Simulation summary

We ran DFT-r2SCAN on ZrHf5N6 (space group P-6m2, hexagonal) (-3% biaxial strain in the (0001) plane, other dimensions held) (remark: doubtful) and found that its elastic strain energy is 50.84 meV/atom.
In the lab, Ga2S3 (Cc) shows a band gap of 3.05 eV (monoclinic, single crystal, 300 K, thermoreflectance). When monoclinic gallium(III) sulfide is calculated with DFT (LDA), the computed bandgap is 1.8 eV.
We ran SevenNet-0 (machine-learned potential) on Nb2P5 (space group Pnma, orthorhombic) (-1% biaxial strain in the (001) plane) and found that its atomic volume is 16 Å³/atom.
When VInLi4O6 (space group Cm, monoclinic) (+1% biaxial strain in the (001) plane) is calculated with LAK, the computed minimum direct energy gap is 2.982 eV.
When MoTiN2 (space group P-6, hexagonal) (+4.5% biaxial strain in the (0001) plane) is calculated with DFT-PBEsol, the computed bandgap is 0.0 eV.
When MgScSe2I (space group I-4m2) (at 3 GPa) is calculated with PET-OMAD-S+D3(BJ) (machine-learned potential), the lowest ω_opt(Γ) (< 0 if imaginary) is -34.28 cm^-1.
When GaAlSb2 (space group Ima2) is calculated with DFT-PBE, the total energy with respect to the P-4m2-ordered phase is -0.386 meV/atom.
When ordered GaP0.5As0.5 (space group P3m1, trigonal) (+1.6% uniaxial strain along [0001]) is calculated with DFT (LDA), the mean ε_trans is -0.250 %.
When ordered Mg0.8Cd0.2Te (space group R3m, rhombohedral) is calculated with DFT-PBE, the harmonic average of the effective mass of holes over crystal directions is 0.384 mₑ.
When RuCoSi4 (space group P4/mmm) is calculated with DFT-PBE, the density of electronic states g(E) within roughly 0.2 eV on either side of the Fermi level is 0.446 states/eV per atom.
We ran r2SCAN+D3(BJ) on ordered AlP0.5As0.5 (space group R3m, rhombohedral) and found that its computed minimum direct energy gap is 2.586 eV.
When alpha-cristobalite silica (-2% uniaxial strain along [110]) is calculated with DFT-PBE, the elastic strain energy is 1.446 meV/atom and the longitudinal stress in uniaxial tension (+) or compression (−) is -1.111 GPa.
When ordered Si0.5Sn0.5 (space group Fm-3m, cubic) is calculated with DFT-PBEsol (remark: doubtful), the mean Fermi velocity ⟨v_F⟩ is 12.93 10⁵ m/s.
We ran DFT-PBE on CaZnCd2F8 (space group Immm) (remark: doubtful) and found that its harmonic average of the effective mass of holes over crystal directions is 1.947 mₑ.
When Au2P3 (space group C2/m, monoclinic) (+4.5% uniaxial strain along [001], other dimensions held) is calculated with DFT-HSE06, the computed minimum direct energy gap is 0.731 eV.
We ran DFT-PBE on Ga4P3As (space group Amm2) (at 1.5 GPa) (remark: doubtful) and found that its ⟨ε_∞⟩ is 11.16 and its directionally averaged long-wavelength refractive index is 3.340.